With r2SCAN+rVV10, we obtain for Mo1 Se4 Ta1 (R3m, rhombohedral) a formation energy per atom of -0.83 eV atom⁻¹.
Calculations on Cl8 Mn3 (P2, monoclinic) with r2SCAN+rVV10 yield a formation energy per atom of -1.45 eV atom⁻¹.
Calculations on B6 Rh2 Ru4 Ta3 (P1, triclinic) with r²SCAN yield a formation energy per atom of -0.57 eV atom⁻¹.
Calculations on Al1 Br6 Cu1 Hg1 (C2, monoclinic) with r2SCAN+D4 yield a formation energy per atom of -0.81 eV atom⁻¹.
Calculations on Be1 Mg1 S4 (P21/c, monoclinic) with r²SCAN yield a formation energy per atom of -0.78 eV atom⁻¹.
With r2SCAN+rVV10, we obtain for Al1 Co1 Cr1 S4 (P3m1, trigonal) a formation energy per atom of -0.90 eV atom⁻¹.
Calculations on Nb1 O8 U1 V1 (P-1, triclinic) with r2SCAN+rVV10 yield a formation energy per atom of -2.87 eV atom⁻¹.
With PBE, we obtain for Al10 Si2 W3 (Cm, monoclinic) a formation energy per atom of -0.10 eV atom⁻¹.
With r²SCAN, we obtain for Zn3(SO4)2S (C2) a formation energy per atom of -1.43 eV atom⁻¹.
With r²SCAN, we obtain for As4 Cs3 F16 Tl1 (P1, triclinic) a formation energy per atom of -2.47 eV atom⁻¹.
Calculations on B1 F7 Pb1 Sn1 (P1, triclinic) with r²SCAN yield a formation energy per atom of -2.77 eV atom⁻¹.
Calculations on thallium(I) oxide (P-3m1, trigonal) with r²SCAN yield a formation energy per atom of -0.66 eV atom⁻¹. Experiment gives Tl2O (R-3m) a formation enthalpy of -179 kJ/mol, or -0.617 eV per atom.
With r²SCAN, we obtain for Ag2 La1 Si2 (I4/mmm, tetragonal) a formation energy per atom of -0.49 eV atom⁻¹.
Calculations on B1 Mg1 Sc1 (P-3m1, trigonal) with r²SCAN yield a formation energy per atom of -0.45 eV atom⁻¹.
Calculations on Mg3In (I4/mmm) with PBEsol yield a formation energy per atom of -0.09 eV atom⁻¹.
With r²SCAN, we obtain for BaMg3Ge2 (P4/nmm) a formation energy per atom of -0.50 eV atom⁻¹.
Calculations on ZnSeO3 (R-3) with r2SCAN+rVV10 yield a formation energy per atom of -1.19 eV atom⁻¹. In the lab, ZnSeO3 (β) shows a formation enthalpy of -652.7 kJ/mol (298 K, approximate, derived from dissolution enthalpy, acid solution calorimetry).
With r2SCAN+U+rVV10, we obtain for Cr1 O2 Tl1 (R-3m, rhombohedral) a formation energy per atom of -1.66 eV atom⁻¹.
With r²SCAN, we obtain for Ge1 Pb1 S3 (P21/c, monoclinic) a formation energy per atom of -0.48 eV atom⁻¹.
Calculations on BaHg (Pm-3m) with r²SCAN yield a formation energy per atom of -0.59 eV atom⁻¹.
With r²SCAN, we obtain for La1 P1 Pd1 Si2 (I4mm, tetragonal) a formation energy per atom of -0.74 eV atom⁻¹.
Calculations on Ba1 Sr1 (Pm-3m, cubic) with r²SCAN yield a formation energy per atom of 0.02 eV atom⁻¹.
With r2SCAN+rVV10, we obtain for Mn1 Sn1 Sr1 (P4/nmm, tetragonal) a formation energy per atom of -0.55 eV atom⁻¹.
Calculations on Ba4 S5 Sn1 (I4/mmm, tetragonal) with HSE06 yield a formation energy per atom of -1.89 eV atom⁻¹.
With r²SCAN, we obtain for Ru1 Ta2 Tc2 Zr1 (Cmmm, orthorhombic) a formation energy per atom of -0.58 eV atom⁻¹.
With r2SCAN+rVV10, we obtain for SrC6H (R3m, rhombohedral) a formation energy per atom of -0.18 eV atom⁻¹.
Calculations on Cu3 Li3 Pd4 (P-6m2, hexagonal) with r²SCAN yield a formation energy per atom of -0.24 eV atom⁻¹.
With r2SCAN+rVV10, we obtain for Al1 As4 Ge2 Li1 (I-4, tetragonal) a formation energy per atom of -0.30 eV atom⁻¹.
Calculations on Sb1 Tc1 (P63/mmc, hexagonal) with r²SCAN yield a formation energy per atom of 0.09 eV atom⁻¹.
With r²SCAN, we obtain for cubic Laves phase LuAl2 (Fd-3m, cubic) a formation energy per atom of -0.54 eV atom⁻¹.
With HSE06+D3, we obtain for As1 Cl1 S1 (P21/c, monoclinic) a formation energy per atom of -0.44 eV atom⁻¹.
Calculations on Br3 Ge2 In1 Se2 (R3m, rhombohedral) with r2SCAN+rVV10 yield a formation energy per atom of -0.53 eV atom⁻¹.